Simulation summary

Task: estimate the r2SCAN+rVV10 result for MgS in F-43m.
Answer: mean linear thermal expansion at 300 K in the full quasi-harmonic approximation by r2SCAN 5.2 10⁻⁶/K, share of the positive part of the expansion at 300 K that modes with a negative Grüneisen parameter cancel, by r2SCAN 35 % and mismatch between 17 × 10⁻⁶/K and the mean linear thermal expansion at 300 K by r2SCAN with dispersion forces 11.88 10⁻⁶/K
As measured, MgS (cubic, Fm-3m) has a linear thermal expansion coefficient of 14.6 10⁻⁶/K.

Task: estimate the r2SCAN+rVV10 result for sphalerite-type cadmium telluride.
Answer: mean linear thermal expansion at 300 K in the full quasi-harmonic approximation by r2SCAN 4.6 10⁻⁶/K and share of the positive part of the expansion at 300 K that modes with a negative Grüneisen parameter cancel, by r2SCAN 56 %
In experiments on CdTe (F-43m), the linear thermal expansion coefficient is 4.9 10⁻⁶/K (300 K).

Task: estimate the r²SCAN result for Al₃Ni₄Mn in Im3̄m.
Answer: mean linear thermal expansion at 300 K in the full quasi-harmonic approximation by r2SCAN 12.1 10⁻⁶/K, share of the positive part of the expansion at 300 K that modes with a negative Grüneisen parameter cancel, by r2SCAN 0.00 % and mismatch between 21 × 10⁻⁶/K and the mean linear thermal expansion at 300 K by r2SCAN 9.5 10⁻⁶/K

Task: estimate the r²SCAN result for SnHf₃O₈ in P2.
Answer: mean linear thermal expansion at 300 K in the full quasi-harmonic approximation by r2SCAN 2.9 10⁻⁶/K and share of the positive part of the expansion at 300 K that modes with a negative Grüneisen parameter cancel, by r2SCAN 21 %
When SnHf3O8 (alloy, Pbcn) is measured, the linear thermal expansion coefficient is 4 10⁻⁶/K (303 to 1073 K, approximate mean over 30 to 800 degC).

Q: What does r²SCAN give for Ti₄GeSi₃ in P2₁/m?
A: The mean linear thermal expansion at 300 K in the full quasi-harmonic approximation by r2SCAN is 8.9 10⁻⁶/K, the lowest thermal expansion in any direction at 300 K by r2SCAN is 7.1 10⁻⁶/K and the highest thermal expansion in any direction at 300 K by r2SCAN is 10.3 10⁻⁶/K.

Task: estimate the r2SCAN+rVV10 result for distorted 1T-niobium ditelluride.
Answer: mean linear thermal expansion at 300 K in the full quasi-harmonic approximation by r2SCAN 16.6 10⁻⁶/K, share of the positive part of the expansion at 300 K that modes with a negative Grüneisen parameter cancel, by r2SCAN 0.00 % and product of Young's modulus and the square of r2SCAN's mean linear expansion at 300 K with dispersion forces 13.3 J/(m³ K²)

Q: What does r²SCAN give for Cu4TiTe4 in I-42m?
A: The mean linear thermal expansion at 300 K in the full quasi-harmonic approximation by r2SCAN is 15.8 10⁻⁶/K and the share of the positive part of the expansion at 300 K that modes with a negative Grüneisen parameter cancel, by r2SCAN is 2 %.

Task: estimate the r²SCAN result for Hf3Zr2Si4 in P41212.
Answer: mean linear thermal expansion at 300 K in the full quasi-harmonic approximation by r2SCAN 7.7 10⁻⁶/K, share of the positive part of the expansion at 300 K that modes with a negative Grüneisen parameter cancel, by r2SCAN 0.00 % and mismatch between 21 × 10⁻⁶/K and the mean linear thermal expansion at 300 K by r2SCAN 13.5 10⁻⁶/K